Calculated properties

compound; symmetry; system; experimental value; method; remark; result
Cd₂HgS₃; Imm2; -; -; DFT (LDA); -; mean atomic volume 24.5 Å³ per atom
TiAgGa₂; I4̄m2; -; -; DFT-PBEsol; -; "lowest Γ-point phonon frequency excluding acoustic modes (imaginary reported as negative) 98.42 cm^-1; e-ph resistivity at 300 K (I ∥ ab) 38.10 μΩ cm; ρph(300 K) along c 24.54 μΩ cm; λe-ph 0.594; electron MFP at 300 K 3.453 nm"
L12 AgAu₃; -; -; -; DFT-PBEsol; -; formation energy from the elements -0.05 eV per atom
zincblende GaAs; -; +3% biaxial strain in the (001) plane; unstrained GaAs (F-43m): volume = 22.59 Å³/atom (diffraction); Tersoff (force field); -; mean atomic volume 23.4 Å³ per atom
Nb2C; P-3m1; at 3 GPa; -; PET-OMAD-S (machine-learned potential); -; mean atomic volume 13.6 Å³ per atom
LaSnPb2; P4/mmm; -; -; DFT-PBE; -; calculated Eg 0.00 eV
ordered In₀.₇₅Ga₀.₂₅N; P4̄m2; -; -; PET-OMAD-S (machine-learned potential); without LO-TO splitting; maximum zone-center phonon frequency (no LO-TO splitting) 600 cm^-1
CuAu-ordered Ga₀.₅Al₀.₅As; -; +1.6% uniaxial strain along [001]; -; DFT-r2SCAN; -; mean atomic volume 23.0 Å³ per atom
Tl2SiF6; Fm-3m; -; -; DFT-PBEsol; -; conduction-band effective mass 0.53 m₀
Na₂Zn; I4/mcm; -; -; SevenNet-0 (machine-learned potential); -; K0 20 GPa
AgCuSn₂; P3̄m1; -; -; SevenNet-0 (machine-learned potential); -; K0 63 GPa
CaCl2-type CaBr₂; -; -; -; PET-OMAD-S (machine-learned potential); without LO-TO splitting; maximum zone-center phonon frequency (no LO-TO splitting) 206 cm^-1
Nb₂CN; P3m1; -; -; DFT-PBEsol; -; "in-plane ρλ product 12.95 10⁻¹⁶ Ω m²; ρλ along the c-axis 5.550 10⁻¹⁶ Ω m²"
PbGe; F4̄3m; -; -; DFT (LDA); -; density of states N(E) averaged over approximately EF ± 0.2 eV 0.116 states/eV per atom
Pd; Fm-3m; +2.4% uniaxial strain along [001]; unstrained Pd (fcc, Fm-3m): resistivity = 10.8 μΩ cm (273 K), resistivity = 10.5 μΩ cm (295 K); DFT-PBEsol; -; "e-ph resistivity at 300 K (I ∥ ab) 8.533 μΩ cm; ρph(300 K) along c 8.292 μΩ cm; λe-ph 0.356; electron MFP at 300 K 7.237 nm"
Ga2AlNAs2; I-4m2; +2% biaxial strain in the (001) plane; -; DFT-r2SCAN; -; "E_strained − E_unstrained 6.755 meV atom⁻¹; average in-plane stress (tensile positive) 2.898 GPa"